Calculated properties

Mg2CdZnO4 (space group P4/mmm) (+2% uniaxial strain along [110]) was studied in LDA, where its energy relative to the unstrained cell equals 2.592 meV/atom and its uniaxial stress, positive in tension equals 4.299 GPa. orthorhombic MnGe3S2Se2 (space group Imm2, no. 44) (-1.5% (001) biaxial strain) was studied in PBE, where its longest distance from Mn to its first shell of neighbours equals 2.839 Å and its strain normal to the (001) plane equals 0.478 %. Within PBE+U, RbFe3F10 (space group I-42m) is found to have a formation energy of -2.54 eV per atom. Within r2SCAN+D3(BJ), Mg2SiO4 (space group P-3m1) (+3% biaxial strain in the (10-10) plane) is found to have a volume of 10.7 Å³ per atom. In experiments on unstrained Mg2SiO4 (Pnma), the volume is 10.37 Å³/atom (298 K, diffraction). monoclinic Ta2NbSbO10 (space group Pm, no. 6) was studied in PBE, where its volume equals 14.2 Å³ per atom. witherite (BaCO3) (space group Pnma) was studied in GLLB-SC, where its calculated smallest direct gap equals 8.069 eV. Within PET-OMAD-S+D3(BJ) (machine-learned potential), orthorhombic Cs2Te (space group Fdd2, no. 43) is found to have an energy relative to the P63/mmc structure of 82.68 meV/atom. Within PBEsol, tetragonal Li2PbPAs (space group P4mm, no. 99) is found to have a volume of 20.9 Å³ per atom.